Ag2Mo2O7 (space group P-1); HSE06 hybrid DFT; computed min. direct gap: 2.83 eV; computed electronic band gap E_g with SOC included: 2.74 eV; vs measured: smallest direct gap = 2.71 eV (diffuse reflectance), band gap = 2.63 eV (diffuse reflectance)
Mn3O4F2 (space group P-1); HSE06 hybrid DFT; computed min. direct gap: 1.51 eV
KPbSb (space group P63mc); HSE06 hybrid DFT; computed min. direct gap: 0.83 eV; computed electronic band gap E_g with SOC included: 0.26 eV; computed lowest direct energy gap with spin–orbit effects: 0.29 eV
LiMgPaS4 (space group Imma); r2SCAN meta-GGA; computed min. direct gap: 2.06 eV; computed electronic band gap E_g with SOC included: 1.82 eV
C7H5F2NO (space group P21); HSE06 hybrid DFT; computed min. direct gap: 5.00 eV; computed electronic band gap E_g with SOC included: 4.80 eV
Tl3Tm3PaS8 (space group R-3m); HSE06 hybrid DFT (remark: 4f levels left out); computed min. direct gap: 1.78 eV
BiCl6CuTl2 (space group I4mm); r²SCAN+rVV10; computed min. direct gap: 1.84 eV; computed electronic band gap E_g with SOC included: 0.82 eV
HfNbO6Sr2 (space group C2/m); HSE06 hybrid DFT; computed min. direct gap: 1.11 eV
AgCuP2Rb4 (space group C2/m); HSE06 hybrid DFT; computed min. direct gap: 1.83 eV; computed electronic band gap E_g with SOC included: 1.83 eV
cobalt(III) phosphate (CoPO4) (space group I-4); HSE06 hybrid DFT; computed min. direct gap: 3.22 eV
Cl8Li2OsRb (space group P-1); r²SCAN+rVV10; computed min. direct gap: 0.88 eV; computed electronic band gap E_g with SOC included: 0.74 eV
Br4MnSn (space group C2/m); HSE06 hybrid DFT; computed min. direct gap: 3.04 eV; computed electronic band gap E_g with SOC included: 2.98 eV
Br3EuK (space group R-3); HSE06 hybrid DFT; computed min. direct gap: 3.30 eV
Br8K6Ra (space group Fm-3m); HSE06 hybrid DFT; computed min. direct gap: 5.63 eV; computed electronic band gap E_g with SOC included: 5.44 eV; computed lowest direct energy gap with spin–orbit effects: 5.44 eV
Br5Cs2ISi (space group I4mm); HSE06 hybrid DFT; computed min. direct gap: 2.06 eV; computed electronic band gap E_g with SOC included: 1.83 eV; computed lowest direct energy gap with spin–orbit effects: 1.83 eV
Br6MnSnTl (space group P312); HSE06 hybrid DFT; computed min. direct gap: 0.90 eV; computed electronic band gap E_g with SOC included: 0.78 eV